DFT results

formula; symmetry; case; experiment; theory; remark; result
TiWN₂; Pmm2; -; -; SevenNet-l3i5 (machine-learned potential); -; ΔEf -0.92 eV/atom
SnSi₂; I-4m2; -; -; PET-OMAD-S (machine-learned potential); -; atomic volume 24.4 Å³ per atom
tetragonal spinel lithium zinc niobate; -; +1.6% uniaxial strain parallel to [001]; unstrained LiZnNbO4 (P4322): volume = 11.09 Å³/atom (diffraction); DFT-PBEsol; -; atomic volume 11.0 Å³ per atom
Pb₂ZnSTe₂; P3m1; -; -; HSE06@PBE; -; computed energy band gap 1.44 eV
SnGe₃; P-6m2; -; -; GFN1-xTB (tight binding); -; atomic volume 26.3 Å³ per atom
VHf₂NbC₄; Pmmm; biaxially strained by -1% in the (001) plane; -; DFT-r2SCAN; -; atomic volume 11.2 Å³ per atom
NiCoB₂; P2₁/m; -; -; SevenNet-l3i5 (machine-learned potential); without LO-TO splitting; top zone-centre optical mode 687 1/cm
SnPtS₂Se₂; P3m1; -1.2% uniaxial strain parallel to [1-100]; -; HSE06@PBE; -; computed direct band gap 1.879 eV
Co₄FePt₃; I4/mmm; biaxially strained by +1% in the (001) plane; -; EAM (force field); -; "energy difference ΔE with respect to the unstrained lattice 0.665 meV atom⁻¹; average in-plane stress (tensile positive) 0.822 GPa"
MnCu₅; P2/m; uniaxial [001] strain of +2.25%, laterally clamped; -; DFT-PBE; -; "average DOS within approximately ±0.2 eV of the Fermi level 0.460 states/eV per atom; spin polarization ratio near the Fermi energy -32.43 %; largest single-site spin moment (m_max) 3.413 μB; energy difference ΔE with respect to the unstrained lattice 3.940 meV atom⁻¹; axial stress under uniaxial loading (tensile positive) 4.794 GPa"
Si₂GeO₆; C222; biaxially strained by +1% in the (100) plane; -; SevenNet-0 (machine-learned potential); -; atomic volume 15.0 Å³ per atom
Ag₅NiSn₂; Pmm2; under +4.5% shear between [001] and [010]; -; SevenNet-l3i5 (machine-learned potential); -; "energy difference ΔE with respect to the unstrained lattice 1.704 meV atom⁻¹; τ 0.678 GPa"